Simulation summary

Q: What does DFT-HSE06 give for GaAlNP(11-20) (P3m1) (6.9 Å slab)?
A: The calculated smallest direct gap is 2.390 eV.

Q: What does HSE06@PBE give for pyrite-type CdS2 (Pa-3)?
A: The calculated smallest direct gap is 2.495 eV.

Q: What does RPBE give for Cu3In2AlO6(100) (C2/m) (5.1 Å slab)?
A: The calculated smallest direct gap is 1.252 eV.

Q: What does DFT-PBEsol give for ordered Hf0.5Zr0.5O2(110) (I4_1/a) (5.4 Å slab)?
A: The calculated smallest direct gap is 2.901 eV.

Q: What does DFT-PBEsol give for scheelite-type zirconium orthosilicate(001) (10.5 Å slab)?
A: The calculated smallest direct gap is 4.199 eV.

Task: estimate the PBE0@PBE result for a freestanding sheet of Pb3SnI8 (P2/m) (1 ML) (remark: doubtful: the step to a band edge, which was taken from another method's bands, may not hold here).
Answer: calculated smallest direct gap 3.763 eV

Q: What does HSE03 give for ScCuTe2(11-20) (P3m1) (8.5 Å slab)?
A: The calculated smallest direct gap is 1.685 eV.

Q: What does HSE06@PBE give for a (110) film of MgO (about 8 Å thick)?
A: The calculated smallest direct gap is 4.720 eV.

Task: estimate the PBE+D4 result for antimony(III) phosphate (P2_1/m).
Answer: calculated smallest direct gap 4.064 eV

Q: What does HSE06@PBE give for a freestanding sheet of BiSbI6 (R3) (2L)?
A: The calculated smallest direct gap is 2.869 eV.

Q: What does DFT-HSE06 give for anatase hafnium dioxide(001) (5.3 Å slab)?
A: The calculated smallest direct gap is 5.246 eV.
Experiment gives bulk HfO2 (monoclinic, P21/c) a smallest direct gap of 5.61 eV (powder, 300 K, diffuse reflectance).

Q: What does PBE0+D3(BJ)-ATM give for rutile (titania)?
A: The calculated smallest direct gap is 4.144 eV.
As measured, it has a smallest direct gap of 3.2 eV (rutile).